HSE06 run on MnRuAl [P4/nmm], on the lattice of MnFeAl finished: lowest optical-branch frequency at the BZ center (negative for an imaginary mode) = -215.3 cm^-1
r2SCAN run on Cr1 Mn1 Nb2 [Fm-3m], uniaxial strain ∥ [001]: -2% finished: lowest optical-branch frequency at the BZ center (negative for an imaginary mode) = 233.1 cm^-1
r2SCAN run on B2 Ba1 O5 Sr1 [P1] finished: lowest optical-branch frequency at the BZ center (negative for an imaginary mode) = 87.78 cm^-1, one-third of the trace of the high-frequency dielectric tensor = 2.801, orientationally averaged refractive index in the long-wavelength limit = 1.674
PBEsol run on Ti4IrAu [P4/mmm] finished: lowest optical-branch frequency at the BZ center (negative for an imaginary mode) = 69.64 cm^-1
r2SCAN run on B1 C4 Cu1 N4 [P-43m], uniaxial strain ∥ [001]: -4.5% finished: lowest optical-branch frequency at the BZ center (negative for an imaginary mode) = 78.30 cm^-1, one-third of the trace of the high-frequency dielectric tensor = 3.134, orientationally averaged refractive index in the long-wavelength limit = 1.770, double refraction (ne − no) = -0.048
PBEsol run on Hf1 Pt1 Rh1 Si1 [I-4m2] finished: lowest optical-branch frequency at the BZ center (negative for an imaginary mode) = 62.72 cm^-1
PBEsol run on Au2GaAlO4 [P-6m2] finished: lowest optical-branch frequency at the BZ center (negative for an imaginary mode) = 25.45 cm^-1, average κL at room temperature = 22.88 W m-1 K-1, in-plane (⊥ c) lattice thermal conductivity at room temperature = 24.96 W m-1 K-1, c-axis lattice thermal conductivity at room temperature = 18.71 W m-1 K-1, isotropic average of the lattice thermal conductivity tensor at room temperature in the absence of isotopic disorder = 22.99 W m-1 K-1
HSE06 run on ordered Cs0.25Rb0.5K0.25H [P4/mmm], -1.5% (001) biaxial strain finished: lowest optical-branch frequency at the BZ center (negative for an imaginary mode) = 43.83 cm^-1
LDA run on As1 La2 Te1 [R-3m], -1% (11-20) biaxial strain finished: lowest optical-branch frequency at the BZ center (negative for an imaginary mode) = 105.4 cm^-1
MACE-MPA-0 (machine-learned potential) run on ordered CdSe0.6Te0.4 [R3m], uniaxial strain ∥ [0001]: -0.75% finished: lowest optical-branch frequency at the BZ center (negative for an imaginary mode) = 21.57 cm^-1
r2SCAN run on Bi2 O6 Sr1 [P-31m], external pressure of 12 GPa finished: lowest optical-branch frequency at the BZ center (negative for an imaginary mode) = 69.09 cm^-1, one-third of the trace of the high-frequency dielectric tensor = 4.156, orientationally averaged refractive index in the long-wavelength limit = 2.038, double refraction (ne − no) = -0.260
r2SCAN run on zinc-blende ZnS [F-43m], -2% uniaxial strain along [001] finished: lowest optical-branch frequency at the BZ center (negative for an imaginary mode) = 273.1 cm^-1, one-third of the trace of the high-frequency dielectric tensor = 5.435, orientationally averaged refractive index in the long-wavelength limit = 2.331, double refraction (ne − no) = -0.022; vs measured: unstrained ZnS (F-43m): electronic permittivity 5.13; unstrained ZnS (sphalerite, F-43m): refractive index 2.35 (at 589 nm); unstrained ZnS (wurtzite, P63mc): size of the birefringence 0.02
AM05 run on Al3 Co2 Pd1 [P4/mmm] finished: lowest optical-branch frequency at the BZ center (negative for an imaginary mode) = 107.0 cm^-1
PET-OMAD-S (machine-learned potential) run on Al1 As1 B3 Sb3 [R3m] finished: lowest optical-branch frequency at the BZ center (negative for an imaginary mode) = 54.76 cm^-1
HSE06+D3 run on Br2 Ga1 I1 [P-1] finished: lowest optical-branch frequency at the BZ center (negative for an imaginary mode) = 18.88 cm^-1
r2SCAN run on Hg1 Mn1 Se1 Te1 [P3m1] (remark: not the ground state) finished: lowest optical-branch frequency at the BZ center (negative for an imaginary mode) = 18.45 cm^-1
PBEsol run on ZrNbWPd [Immm] finished: lowest optical-branch frequency at the BZ center (negative for an imaginary mode) = 54.72 cm^-1
LDA run on Cl2 H1 K1 [R-3m], using the TlHCl2 cell parameters finished: lowest optical-branch frequency at the BZ center (negative for an imaginary mode) = 87.60 cm^-1, one-third of the trace of the high-frequency dielectric tensor = 2.213, orientationally averaged refractive index in the long-wavelength limit = 1.488, double refraction (ne − no) = 0.195
PBEsol run on In1 S6 Sc3 [R3] finished: lowest optical-branch frequency at the BZ center (negative for an imaginary mode) = 86.51 cm^-1, one-third of the trace of the high-frequency dielectric tensor = 8.963, orientationally averaged refractive index in the long-wavelength limit = 2.994, double refraction (ne − no) = 0.027
PBE0 run on Br4 Li2 Mg1 [Cmmm] finished: lowest optical-branch frequency at the BZ center (negative for an imaginary mode) = 61.47 cm^-1
r2SCAN run on InGaAsP [P-4m2], +1.5% uniaxial strain along [001], other dimensions held finished: lowest optical-branch frequency at the BZ center (negative for an imaginary mode) = 53.09 cm^-1
PBEsol run on Cu7 V1 [Fm-3m] finished: lowest optical-branch frequency at the BZ center (negative for an imaginary mode) = 105.0 cm^-1
PET-MAD-S 1.6+D3(BJ) (machine-learned potential) run on ordered Mo0.5W0.5Se1.75S0.25 [Cm], uniaxial strain ∥ [001]: -0.5% finished: lowest optical-branch frequency at the BZ center (negative for an imaginary mode) = 18.14 cm^-1
HSE06 run on Rb2AuH5 [I4mm], +2.4% biaxial strain in the (001) plane finished: lowest optical-branch frequency at the BZ center (negative for an imaginary mode) = 57.94 cm^-1